Calculated properties

LaAs2 in Cmmm
functional: PBEsol
formation energy: -1.04 eV per atom

Ba3CaHf2O8 in P-3m1, No. 164
functional: HSE06
calculated band gap: 5.24 eV

VWS3Se in P3m1, at 8 GPa
functional: LDA
magnetic moment: 0.00 μB per atom

Ni2CuSn in Pmmn, No. 59
functional: PBEsol
volume: 12.8 Å³ per atom
lab value: Ni2CuSn (Fm-3m): volume 13.05 Å³/atom (diffraction)